At the r2SCAN level, ZnMgCdS3 (Cc) shows an atomic volume of 22.4 Å³ per atom.
According to HSE06, Mg2C3 (C2/m) (+3% biaxial strain in the (100) plane) has an atomic volume of 11.1 Å³ per atom.
According to PBEsol, SrGeSSe (P4/mmm) has an atomic volume of 24.8 Å³ per atom.
According to rev-vdW-DF2, ZrY2P3 (I4/mmm) (under biaxial strain of +1% in the (001) plane) has an atomic volume of 21.2 Å³ per atom.
At the PET-OMAD-S (machine-learned potential) level, Tl2HfCl2Br4 (C2/m) shows an atomic volume of 29.9 Å³ per atom.
When TaPd2 (Immm) is measured, the volume is 15.36 Å³/atom (diffraction). At the r2SCAN level, TaPd2 (Immm) shows an atomic volume of 15.5 Å³ per atom.
At the PBEsol level, Ag2CdGeS3Se (Cm) shows an atomic volume of 23.0 Å³ per atom.
According to PET-MAD-S 1.6+D3(BJ) (machine-learned potential), CIN (R3m) (external pressure of 2 GPa) has an atomic volume of 22.0 Å³ per atom.
According to PET-OMAD-S (machine-learned potential), Pd3TaTi2Ge3 (Amm2) has an atomic volume of 15.3 Å³ per atom.
According to HSE12+SOC, Ti3WC4 (R-3m) has an atomic volume of 10.0 Å³ per atom.
At the PET-OMAD-S (machine-learned potential) level, Al4GaAs2N3 (C2) shows an atomic volume of 14.5 Å³ per atom.
According to r2SCAN+SOC, In3Sc2YTe4S2 (C2) has an atomic volume of 29.4 Å³ per atom.
According to r2SCAN+rVV10, Sn3GeS6Se2 (P3m1) has an atomic volume of 23.1 Å³ per atom.
At the PBEsol level, RhBa3O6 (C2/m) (remark: not the ground state) shows an atomic volume of 16.2 Å³ per atom.
At the LDA level, CaLaS2 (P4/mmm) shows an atomic volume of 23.0 Å³ per atom.
At the r2SCAN level, In3KF4 (Pm) shows an atomic volume of 20.2 Å³ per atom.